Calculated properties

| Crystal | Space group | Case | experiment | Theory | Remark | Result |
|---|---|---|---|---|---|---|
| CoNiSi4 | R-3m, #166 | +1% uniaxial strain along [11-20] | - | MACE-MPA-0 (machine-learned potential) | - | volume 13.2 Å³ per atom |
| YFeO3 | P63/mmc | +4.5% biaxial strain in the (0001) plane | - | SCAN | not the ground state | largest spin moment on one atom 4.098 μB |
| GdAu4Al8Si | I4/mmm | - | a = 5.979, c = 28.627 Å (X-ray diffraction) | PBE+U | - | lattice constant a 6.020 Å; lattice constant c 28.94 Å |
| Mn3Fe2Ni5 | P4/mmm, #123 | +0.75% biaxial strain in the (001) plane | - | PBE | - | volume 12.1 Å³ per atom |
| LiYTe2 | R-3m | - | - | LDA | without LO-TO splitting | highest zone-center phonon 238 cm⁻¹ |
| Co2GaAl | P4/mmm | +1.6% biaxial strain in the (100) plane | - | PET-MAD-S 1.6 (machine-learned potential) | without LO-TO splitting | highest zone-center phonon 370 cm⁻¹ |
| ordered PbHf0.5Zr0.5O3 | I4mm, #107 | +2% biaxial strain in the (110) plane, other dimensions held | - | PET-OMat-S (machine-learned potential) | - | energy relative to the unstrained cell 9.534 meV/atom; mean in-plane stress, positive in tension 4.817 GPa |
| BaCaZr2O6 | Amm2 | - | - | HSE06@PBE | - | calculated smallest direct gap 5.635 eV |
| body-centered cubic niobium | - | - | - | PBEsol | - | density of states within about 0.2 eV of the Fermi level 1.460 states/eV per atom; mean Fermi velocity 5.811 10⁵ m/s |
| ordered SnS0.25Se0.75 | Pm, #6 | - | - | rev-vdW-DF2 | - | formation energy -0.49 eV per atom |
| Ba5NiSn3O12 | P31m, #157 | - | - | PBE+U | - | lattice constant a 10.60 Å; lattice constant c 3.650 Å |
| BaFeRhGe9 | C2/c, #15 | - | - | PBE | - | lattice constant a 6.504 Å; lattice constant b 22.55 Å; lattice constant c 6.473 Å; β of the conventional cell 90.20 ° |